Calculated properties

We ran GGA-PBEsol on cubic IrSrPb₂O₆ in Fm3̄m, cubic and found that its ρ_calc is 8.763 g/cc, its mean nearest-neighbor separation is 2.157 angstrom, its a-axis lattice constant is 8.429 angstrom and its average nearest-neighbor distance at the 12-coordinate Pb site is 2.988 angstrom.
We ran GGA-PBEsol on monoclinic Ga₂GeSiO₇ in Cm, monoclinic and found that its ρ_calc is 4.895 g/cc, its mean nearest-neighbor separation is 1.733 angstrom, its a-axis lattice constant is 6.163 angstrom, its lattice constant b is 8.246 angstrom, its c-axis length is 4.842 angstrom and its conventional-cell β is 103.9 deg.
When cubic perovskite SnCaO₃ is calculated with DFT-LDA, the ρ_calc is 5.432 g/cc, the mean nearest-neighbor separation is 2.157 angstrom, the a-axis lattice constant is 3.984 angstrom and the average nearest-neighbor distance at the 12-coordinate Ca site is 2.817 angstrom. When SnCaO3 (Pm-3m) is measured, a = 3.8 Å (diffraction). When SnCaO3 (perovskite type, Pnma) is measured, the density is 5.572 g/cm³ (X-ray cell volume).
When GdB2C2 in P4/mbm is calculated with GGA-PBE, the ρ_calc is 6.387 g/cc, the mean nearest-neighbor separation is 1.765 angstrom, the a-axis lattice constant is 5.361 angstrom, the c-axis length is 3.671 angstrom and the average nearest-neighbor distance at the 16-coordinate Gd site is 2.748 angstrom.
We ran GGA-PBE on L10 AuNi (FM) and found that its ρ_calc is 14.78 g/cc and its mean nearest-neighbor separation is 2.663 angstrom.
When rhombohedral MoReS₄ in R3m, rhombohedral is calculated with PBE+D3(BJ), the ρ_calc is 6.653 g/cc, the mean nearest-neighbor separation is 2.397 angstrom, the a-axis lattice constant is 3.154 angstrom, the c-axis length is 35.67 angstrom and the average nearest-neighbor distance at the 6-coordinate Re site is 2.395 angstrom.
We ran GGA-PBE on rhombohedral CdSiO₃ in R32, rhombohedral and found that its ρ_calc is 5.923 g/cc, its mean nearest-neighbor separation is 1.913 angstrom, its a-axis lattice constant is 5.297 angstrom, its c-axis length is 13.05 angstrom and its average nearest-neighbor distance at the 6-coordinate Si site is 1.855 angstrom. In experiments on CdSiO3 (rhombic), the density is 4.93 g/cm³.
When calcite-type SrCO₃ in R3̄c, rhombohedral is calculated with GGA-PBEsol, the ρ_calc is 3.430 g/cc, the mean nearest-neighbor separation is 1.538 angstrom, the a-axis lattice constant is 5.206 angstrom, the c-axis length is 18.27 angstrom and the average nearest-neighbor distance at the 6-coordinate Sr site is 2.507 angstrom. Experiment gives SrCO3 (strontianite, Pnma) a density of 3.72 g/cm³ (specific gravity).